At the PBEsol level, LaLuO3 (lanthanum lutetium oxide) (R-3c) shows a minimum optical phonon frequency ω_min at the Γ point (imaginary modes negative) of -118.4 1/cm.
According to PET-MAD-S 1.6 (machine-learned potential), In3GaBSb5 (R3m) (-1% [0001] uniaxial strain) has a mean atomic volume of 30.2 Å^3/atom.
At the LDA (VWN) level, Mg2Al (P21/m) (remark: doubtful: it includes the strain energy of another functional's geometry) shows a relative total energy (C2/c phase taken as zero) of 9.63 meV atom⁻¹.
According to r2SCAN, ordered RuAs1.5P0.5 (Pm) (ε_biax = +1.2% in the (001) plane) has a mean atomic volume of 16.6 Å^3/atom.
At the HSE06 level, the Re-Pd compound RePd5 (Cmmm) (ε_biax = +2.4% in the (001) plane) shows a D(E) averaged from about 0.2 eV below to about 0.2 eV above E_F of 0.602 states/eV per atom, a ΔE vs. the undeformed cell of 13.03 meV atom⁻¹ and a mean biaxial stress (tension positive) of 5.526 GPa.
According to LDA, Ag3NbSeTe3 (R3m) (Cm atomic arrangement with 50% mixed pairs) (remark: doubtful: it includes the strain energy of another functional's geometry) has a total-energy difference E − E(ordered R3m) of -0.015 meV atom⁻¹.
At the HSE06 level, Ru3CoAgAl4 (Fmm2) (+2.4% biaxial strain in the (001) plane) shows a theoretical band-gap energy of 0.00 eV.
At the GAM level, B6PBi3Sb2 (P3m1) shows a shear modulus (VRH average) of 79.64 GPa, a Hill Young's modulus E_H of 183.7 GPa, an elastic constant C11 of 199.3 GPa, an elastic constant C12 of 39.37 GPa, an elastic constant C13 of 22.87 GPa and an elastic constant C33 of 225.7 GPa.
According to rVV10, C7H13ClN2O5 (P2_1/c) (applied [001]–[010] shear of +2.4%) has a ΔE vs. the undeformed cell of 0.082 meV atom⁻¹ and a tangential stress of 0.077 GPa.
According to HSE06+D3(BJ), C6H9N3S2 (P2_1) has a theoretical E_g (direct) of 2.654 eV.
According to HSE06, CsCo2Se2 (cesium cobalt selenide) (I4/mmm) has a D(E) averaged from about 0.2 eV below to about 0.2 eV above E_F of 0.262 states/eV per atom, a spin polarization P close to the Fermi level of -47.35 % and a maximum spin magnetic moment on a single atom of 2.270 μ_B. As measured, it has an ordered moment of 0.52 μB (single crystal, for Co, SQUID-VSM magnetisation).
At the PET-OMat-S (machine-learned potential) level, Au4Bi3Sb (I4/mmm) shows a minimum optical phonon frequency ω_min at the Γ point (imaginary modes negative) of 27.93 1/cm.